r²SCAN+rVV10 predicts that orthorhombic Ta4Ni7Ir7Se2 (Immm) has a mass density of 14.96 g/cc, an energy above the convex hull of competing phases of 29 meV/atom, an atomization energy per atom of 6.83 eV atom⁻¹ and a total density of states (TDOS) at E_F of 0.40 per eV per atom.
r2SCAN predicts that orthorhombic Pt2Au2IrO5 (Pmn2_1) (remark: the magnetic order is undecided) has a magnetic moment per atom of 0.00 μB per atom.
an optimally tuned hybrid (PBE-based) predicts that Cs5AgS2 (P21/c) has a tuned fraction of short-range exact exchange of 34.0 % and a ⟨r²⟩ − ⟨r⟩² of the Wannier function used for tuning of 3.17 Å².
r²SCAN+rVV10 predicts that triclinic BaSb2F12 (P-1) has a G-modulus of 17 GPa and an E of 43 GPa.
r2SCAN gives trigonal HfTi8PbSi2C6 (P-3m1) a mass density of 6.42 g/cc, an energy above the convex hull of competing phases of 40 meV/atom, an atomization energy per atom of 6.52 eV atom⁻¹ and a total density of states (TDOS) at E_F of 0.38 per eV per atom.
PBEsol predicts that orthorhombic Zr4TaWTc4C5 (Pma2) has a mass density of 9.99 g/cc, an energy above the convex hull of competing phases of 54 meV/atom and a total density of states (TDOS) at E_F of 0.41 per eV per atom.
r2SCAN predicts that rocksalt BeO has a cell volume per atom of 5.9 Å³/atom. In experiments on BeO (P63mc), the volume is 6.90 Å³/atom (diffraction).
r²SCAN+U gives monoclinic Ni2P2O7 (C2/c) a maximum local magnetic moment of 1.71 Bohr magnetons, a magnetic polarization J of 0.00 T and an energy advantage of parallel spin alignment over the best alternative arrangement of -2 meV per magnetic atom.
r2SCAN gives orthorhombic ZnTiN2 (Pmc2_1) a cell volume per atom of 11.9 Å³/atom.
r2SCAN predicts that monoclinic PtSi2O6 (P2_1/c) has a cell volume per atom of 13.9 Å³/atom.
r²SCAN+rVV10 predicts that tetragonal Fe4CoNiPd2Al8 (P4/mmm) has a B_0 of 156 GPa.
r2SCAN gives trigonal Zr2(CN2)N2 (P-3m1) a cell volume per atom of 12.6 Å³/atom.
r2SCAN gives monoclinic MnCoPt (Cm) (remark: the magnetic order is undecided) a magnetic moment per atom of 0.00 μB per atom.
r²SCAN+rVV10 gives FeGa2S5 (P21) a mass density of 4.16 g/cc, an energy above the convex hull of competing phases of 108 meV/atom and an atomization energy per atom of 3.91 eV atom⁻¹.
r²SCAN+U gives cubic W5O12 (P2_13) a B_0 of 58 GPa.
r2SCAN gives trigonal InTiN2 (P3) a cell volume per atom of 12.9 Å³/atom.